{"formula": "Mo5Al2C2N", "sg": "R-3m", "xc": "PET-OMat-S (machine-learned potential)", "remark": "without LO-TO splitting", "highest Γ-point phonon frequency [1/cm]": 639}
{"formula": "La2OSeF2", "sg": "R-3m", "case": "at 8 GPa", "xc": "DFT-r2SCAN", "lattice parameter along the a axis [Å]": 4.064, "c [Å]": 43.34, "mass per unit volume [g cm⁻³]": 6.604, "mean nearest-neighbour distance [Å]": 2.479, "minimum first-shell distance around F [Å]": 2.356, "first-shell F bond distance (max.) [Å]": 2.681, "observed": "La2OSeF2 (R-3m) at ambient pressure: a = 4.181, c = 44.782 Å (single crystal, single-crystal X-ray diffraction)"}